Calculated properties

compound & space group & case & measured & theory & remark & result \\
\hline
BeO (beryllium monoxide) & No. 216 & (110) surface plane, t_film = 10.8 Å & - & PBEsol & - & ionization energy 7.26 eV \\
FePd3(100) slab & No. 139 & t_film = 3.8 Å & - & r2SCAN & - & D(E) averaged from about 0.2 eV below to about 0.2 eV above EF 0.741 states/eV per atom; degree of spin polarisation around EF -61.45 %; largest local magnetic moment (spin contribution) 3.611 Bohr magnetons \\
KNaLaNbO5 & P4/nmm & (100) surface, 11.5 Å film & - & HSE12s & doubtful: it includes the strain energy of another functional's geometry & γ_surf 0.81 J/m2 \\
Al2In4N4SbP & No. 8 & - & - & vdW-DF-cx & - & D(E) averaged from about 0.4 eV below to about 0.4 eV above EF 0.066 states/eV per atom \\
Sc6GeAs2Te3 & No. 2 & neutral tellurium vacancy (site 1 of 2), 36-site supercell & - & LDA & - & D(E) averaged from about 0.4 eV below to about 0.4 eV above EF 0.479 states/eV per atom \\
Mn4FeGe3 & No. 162 & - & - & r2SCAN & - & D(E) averaged from about 0.4 eV below to about 0.4 eV above EF 0.413 states/eV per atom; degree of spin polarisation around EF -18.89 %; largest local magnetic moment (spin contribution) 3.553 Bohr magnetons \\
Cd3SSeTe & No. 186 & - & - & r2SCAN & - & formation energy from the elements -0.68 eV per atom \\
LaScCu4 & No. 191 & - & - & PET-OMAD-S (machine-learned potential) & doubtful: it relaxed to a cell whose proportions differ from the given one's by over 8% & bulk elastic modulus 78 GPa \\
H2CdO2 & Cm & - & b = 10.223 Å (X-ray diffraction, on the paper's own axes) & r2SCAN & - & unit-cell edge length a 6.575 Å; lattice constant b 10.22 Å; unit-cell edge length c 3.428 Å \\
LiRaAgAs2 & No. 22 & - & - & r2SCAN & - & Debye temperature derived from elastic moduli 253.2 K \\
rock-salt zirconium(III) nitride & No. 225 & - & a = 4.577 Å (fcc), density = 7.3 g/cm³ (cubic, 293 K) & r2SCAN & - & unit-cell edge length a 4.588 Å; crystallographic density Dx 7.239 g cm⁻³; ⟨dNN⟩ 2.294 Å; mean nearest-neighbour (NN) distance of zirconium for a coordination number of 6 2.294 Å \\
BaAl2S4 (barium aluminum sulfide) & No. 125 & (100) surface plane, t_film = 3.8 Å & - & HISS+SOC & doubtful: it includes the strain energy of another functional's geometry & γ_surf 0.27 J/m2 \\